Calculated properties

Sc2InN3 (No. 71)
functional: PET-OMAD-S (machine-learned potential)
softest optical mode frequency at q = 0 (negative if unstable): 143.2 cm⁻¹

CoPd2NiGe4 (Pm), -1.5% uniaxial strain along [001]
functional: AM05
DOS near E_F (about ±0.2 eV): 0.314 states/eV per atom

Ba3Ti2SnO9 (No. 38)
functional: GGA-PBE
atomic volume: 13.6 Å³ per atom

Nb4Se3Te5 (P3m1)
functional: GGA-PBE
remark: doubtful: it includes the strain energy of another functional's geometry
heat of formation: -0.57 eV atom⁻¹

Sn3GeO8 (No. 3), +2% uniaxial strain along [010], other dimensions held
functional: rSCAN
m_e*: 0.20 m_e

MgNiCr4O8 (No. 216), +1.2% biaxial strain in the (111) plane
functional: GGA-PBEsol
a-axis length: 8.317 angstrom
calculated density: 4.839 g/cm3
⟨d_NN⟩: 1.974 angstrom
minimum distance from O to its nearest neighbors: 1.970 angstrom
d_max from O to its first coordination shell: 1.989 angstrom
relative change in the (111) interplanar spacing: -1.432 %

ZrVSe2Te2, two-dimensional (2D) nanosheet, +2.4% biaxial strain in its plane
functional: PET-OMat-S (machine-learned potential)
strain energy per atom: 7.916 meV atom⁻¹
average in-plane stress σ_2D (+ tensile, − compressive): 1.288 N/m

CrFePtNi (No. 99), on the lattice of MoFePtNi
functional: WC
calculated band gap: 0.00 eV

rock-salt KCl (Fm-3m)
functional: PET-OMAD-S (machine-learned potential)
atomic volume: 30.4 Å³ per atom
experiment: volume = 31.08 Å³/atom (298 K, diffraction)

K2CoFeF7 (No. 74)
functional: PBE+U
maximum atom-resolved spin moment: 4.420 μB

Pb2HfZrO6 (No. 107), +2% biaxial strain in the (110) plane
functional: r²SCAN
remark: doubtful
directional harmonic mean hole mass ⟨1/m_h*⟩⁻¹: 0.604 m_e

Na2NdMnP2 (No. 15)
functional: GGA-PBE
atomic volume: 23.6 Å³ per atom

LiSr4Mg (No. 97), +3% biaxial strain in the (100) plane, other dimensions held
functional: optB88-vdW
calculated band gap: 0.00 eV

lanthanum lutetium oxide (No. 156), +1.5% biaxial strain in the (0001) plane
functional: r2SCAN+rVV10
strain energy per atom: 5.158 meV atom⁻¹
average in-plane normal stress (+ tensile, − compressive): 4.000 GPa

TaMnB2 (Amm2), +1.5% biaxial strain in the (010) plane
functional: vdW-DF-C09
magnetization M: 0.43 μB/atom

Ga2HfZrP4F2 (Imm2), at 8 GPa
functional: GGA-PBEsol
calculated band gap: 0.00 eV

B2 ZrPd (No. 221)
functional: GGA-PBEsol
DOS near E_F (about ±0.2 eV): 1.147 states/eV per atom
average v_F: 4.982 10⁵ m/s

KAuO2 (Cmcm), -2% uniaxial strain along [001]
functional: GGA-PBE
atomic volume: 20.4 Å³ per atom
experiment: unstrained KAuO2 (Pmmm): volume = 15.75 Å³/atom (diffraction)

HgNbSeS2, two-dimensional (2D) nanosheet
functional: LAK
E_vac − E_VBM: 6.28 eV

BiSbSTe2 (No. 8)
functional: PET-OMat-S+D3(BJ) (machine-learned potential)
atomic volume: 29.8 Å³ per atom

Gd2Au2GaSb (No. 187)
functional: SevenNet-0 (machine-learned potential)
B_0: 73 GPa

yttrium scandate (No. 194)
functional: GGA-PBEsol
atomic volume: 13.3 Å³ per atom

tetragonal lead titanate, -0.75% uniaxial strain along [001]
functional: GGA-PBE
remark: without LO-TO splitting
highest phonon wavenumber at q = 0 (without LO–TO splitting): 747 cm⁻¹
experiment: unstrained PbTiO3 (tetragonal perovskite, P4mm): highest zone-centre phonon = 626.8 cm⁻¹ (ceramic, 300 K, unpolarised Raman)

zinc-blende cadmium sulfide, -1.5% biaxial strain in the (001) plane
functional: GGA-PBE
strain energy per atom: 2.006 meV atom⁻¹
average in-plane normal stress (+ tensile, − compressive): -0.737 GPa